Compound  Space group  System  Theory  Computed largest eigenvalue gap in the neighborhood of the Fermi level [eV]  Computed electronic gap between occupied and empty levels [eV]  experiment
tetragonal Ga₂Te₅  #87  Ir_Ga center, on 1 of 8 sublattice sites  r2SCAN+D3(BJ)-ATM  0.783  0.783  Ga2Te5 (I4/m): smallest direct gap 1.36 eV (film, optical absorption corrected for scattering)
monoclinic La₂ZnO₄  #12  S_O center (site 4 of 4), 6.25% S doping  hybrid DFT (HSE06)  4.336  4.336  -
orthorhombic ordered MoS₁.₅Se₀.₅  #26  -  r2SCAN+D3(BJ)  0.948  0.948  MoS1.5Se0.5 (alloy, P63/mmc): optical gap 1.79 eV (1 layer, photoluminescence)
rhombohedral SrCa₂TeO₆  #148  neutral Sr_Ca center, 40-atom host supercell  DD-RSH-CAM  7.219  7.219  -